Calculated properties

## AgTe₃ [R3m]
DFT-PBEsol results
density of states within about 0.2 eV of the Fermi level: 0.572 states/eV per atom
mean Fermi velocity: 6.493 10⁵ m/s

## Co3Au3Sn2 [P-6m2]
PET-OMat-S (machine-learned potential) results
bulk modulus: 110 GPa

## strontium aluminum tantalate [P4/mmm], under biaxial strain of +1% in the (001) plane
SevenNet-l3i5 (machine-learned potential) results
volume: 12.5 Å³/atom

## Ni3Cu3Sb2 [P-4m2]
BLYP results
remark: doubtful: it includes the strain energy of another functional's geometry
formation energy: 0.19 eV/atom

## GeHfO₆Sr₂ [Fm3̄m]
WC results
mean electron effective mass: 0.36 m_e

## AgAsClNi [R3m], under biaxial strain of +1.6% in the (0001) plane
DFT-PBE results
density of states within about 0.2 eV of the Fermi level: 0.651 states/eV per atom
mean Fermi velocity: 3.105 10⁵ m/s
energy relative to the unstrained cell: 1.696 meV/atom
mean in-plane stress, positive in tension: 0.928 GPa

## ordered Sn₀.₄₃₇₅Si₀.₅₆₂₅ [R3m], under biaxial strain of -3% in the (0001) plane
DFT-PBEsol results
lattice constant a: 4.055 Å
lattice constant c: 83.92 Å
density: 4.519 g/cm³
mean distance to the nearest neighbour: 2.463 Å
shortest distance from Sn to its first shell of neighbours: 2.529 Å
longest distance from Sn to its first shell of neighbours: 2.812 Å

## K₂NbO₆Sb [Pmm2], under biaxial strain of -1% in the (100) plane
DFT-r2SCAN results
mean electron effective mass: 0.27 m_e

## Se₂SrZn [P3m1], external pressure of 0.5 GPa
GLLB-SC results
hole mass (harmonic mean over directions): 0.759 m_e

## Mo₂SSe₂Te [P3m1], P3m1 site ordering, fraction of unlike pairs = 4%
DFT (LDA) results
remark: doubtful: it includes the strain energy of another functional's geometry
formation energy: -0.65 eV/atom

## copper germanide [P6̄m2], under biaxial strain of +1.5% in the (0001) plane
DFT-PBEsol results
lattice constant a: 2.731 Å
lattice constant c: 8.093 Å
density: 8.362 g/cm³
mean distance to the nearest neighbour: 2.543 Å
shortest distance from Cu to its first shell of neighbours: 2.521 Å
longest distance from Cu to its first shell of neighbours: 2.731 Å

## NbCo2 [P-3m1], on the lattice of VCo2
DFT-PBEsol results
mean distance to the nearest neighbour: 2.379 Å
mean distance from the Nb site to its 12 nearest neighbours: 2.546 Å

## CoGe₂NdPd [P4/nmm]
DFT-PBE results
volume: 18.1 Å³/atom

## rock-salt tungsten carbide, in the TaC lattice
DFT-PBEsol results
theoretical band gap: 0.00 eV
measured: unstrained WC (cubic, Fm-3m): band gap = 0 eV (a metal, no gap)

## CuPt-ordered InGaSb2 [R3m], -2% biaxial strain in the (0001) plane
DFT-PBEsol results
remark: without LO-TO splitting
highest zone-center phonon frequency: 210 cm-1

## rhombohedral tungsten disulfide, under biaxial strain of -1.2% in the (0001) plane
PBE+D3(BJ) results
theoretical smallest direct gap: 2.111 eV
measured: unstrained WS2 (3R, R3m): smallest direct gap = 2.06 eV (77 K, A exciton transition energy, exciton binding not added)

## CN₃Nb₄ [P6̄m2]
DFT-PBEsol results
volume: 10.8 Å³/atom

## Cu₄FeLi₂O₄ [P4₂/nmc]
PBE+U results
volume: 10.9 Å³/atom

## ordered Sn₀.₂Si₀.₈C [R3m], under biaxial strain of -1.2% in the (101̄0) plane
DFT (LDA) results
volume: 11.0 Å³/atom

## AgAu₂Pt₃ [C2]
DFT-r2SCAN results
density of states within about 0.2 eV of the Fermi level: 0.616 states/eV per atom

## ordered Hg₀.₅Zn₀.₅Se [P6₃mc]
DFT (LDA) results
bulk modulus: 62 GPa

## Ba2ZrTiO6 [Pmm2], +0.75% uniaxial strain along [001]
DFT-PBEsol results
theoretical smallest direct gap: 2.715 eV

## Re₄S₅SeTe₂ [P3m1], external pressure of 2 GPa
PBE+D3(BJ) results
lattice constant a: 3.168 Å
lattice constant c: 24.82 Å
density: 9.535 g/cm³
mean distance to the nearest neighbour: 2.450 Å

## ordered In₀.₅Ga₀.₅P [Cm]
HSE06@PBE results
theoretical band gap: 1.88 eV
measured: In0.5Ga0.5P (alloy, F-43m): band gap = 1.9 eV (295 K)